| Compound | Space group | Case | Theory | Remark | Result | measured |
|---|---|---|---|---|---|---|
| cubic Cu3As | No. 221 | - | HSE06 | - | formation energy from the elements 0.23 eV per atom | Cu3As (phase not stated): formation enthalpy = -11.715 kJ/mol (298.15 K) |
| trigonal ordered HgS0.75Te0.25 | No. 156 | - | PET-OMAD-S (machine-learned potential) | - | atomic volume 27.4 Å³ per atom | - |
| Zr2AuZn | P4/mmm | - | GGA-PBEsol | - | bulk modulus B_0 124 GPa | - |
| tetragonal Rb5NaO2Te | No. 123 | - | SevenNet-l3i5 (machine-learned potential) | - | C44 6.79 GPa; VRH Poisson's ratio 0.301; polycrystalline longitudinal elastic wave velocity v_l 2.913 km/s; v_t (polycrystal) 1.555 km/s; θ_D^el 156.2 K | - |
| tetragonal LiAsN2 | No. 122 | - | GGA-PBEsol | - | bulk modulus B_0 107 GPa | - |
| zinc-blende GaN | No. 216 | uniaxially strained by +0.75% along [111] | PET-OMat-S (machine-learned potential) | - | average κ_L at room temperature 183.0 W m⁻¹ K⁻¹; κ_ph(300 K) perpendicular to the c axis 184.2 W m⁻¹ K⁻¹; κ_L,c(300 K) 180.6 W m⁻¹ K⁻¹; average κ_L at room temperature (isotopically pure) 261.0 W m⁻¹ K⁻¹ | GaN (P63mc): thermal conductivity = 2 W/(cm K) (single crystal, 1e+18 carriers per cm³, in the basal plane, 298 K, n-type, laser flash), thermal conductivity = 2 W/(cm K) (single crystal, 1e+18 carriers per cm³, along c, 298 K, n-type, laser flash); unstrained GaN (P63mc): thermal conductivity = 210 W/(m K) (300 K) |
| hexagonal CaZnGe | No. 194 | same cell size and shape as CaZnSi | r²SCAN | doubtful | phonon resistivity ρ_ph perpendicular to c at room temperature 76.04 micro-ohm cm; ρ_ph(300 K) along c 149.3 micro-ohm cm; electron-phonon coupling parameter 0.169; electronic mean free path at room temperature 20.93 nm | - |
| trigonal La2Au2SbP | No. 156 | - | PET-OMat-S (machine-learned potential) | - | C44 39.46 GPa; VRH Poisson's ratio 0.298; polycrystalline longitudinal elastic wave velocity v_l 3.664 km/s; v_t (polycrystal) 1.964 km/s; θ_D^el 222.9 K | - |